Crystal; Symmetry; System; Method; Theoretical direct band gap [eV]; observed
monoclinic YScO₄(010); Cm, no. 8; 8.9 Å slab; HISS; 4.700; -
triclinic BaI₄(100); P1̄, no. 2; 11.5 Å slab; r2SCAN; 1.772; -
tetragonal CaHfV₂O₈(100); I4̄m2, no. 119; 3.5 Å slab; PBEsol+U; 2.897; -
tetragonal Cs₂MgSnTe₄(100); I4̄2m, no. 121; 4.5 Å slab; N12-SX; 2.438; -
trigonal CaSn₂Te₃(112̄0); P3̄m1, no. 164; 4.5 Å slab; PBEsol; 1.771; -
12H-CdI₂; P3̄m1, no. 164; sheet, 1-layer slab; rev-vdW-DF2; 2.552; CdI2 (P63mc): smallest direct gap = 3.8 eV (at an unstated temperature, by optical reflectivity, on a single crystal)
CuAlSSe; Cc; (010) surface, 7.6 Å film; HSE06; 2.985; -
La₂Ti₂O₇; -; (110) film, slab thickness of about 12 Å, indexed in the ordered cell, O atoms nearest the surface replaced with Se; HISS; 4.357; -